Computed values

formula  space group  system  theory  calculated band gap [eV]  experimental value
TiAl  #164  (10-10) surface plane, slab thickness = 7.7 Å  DFT-PBE  0.0  bulk TiAl (phase not stated): band gap 0 eV (metallic, no gap)
B1 SrSe  -  (110) surface plane, slab thickness = 6.6 Å  DFT (LDA)  1.0  bulk SrSe (Fm-3m): band gap 3.81 eV (single crystal, optical spectra)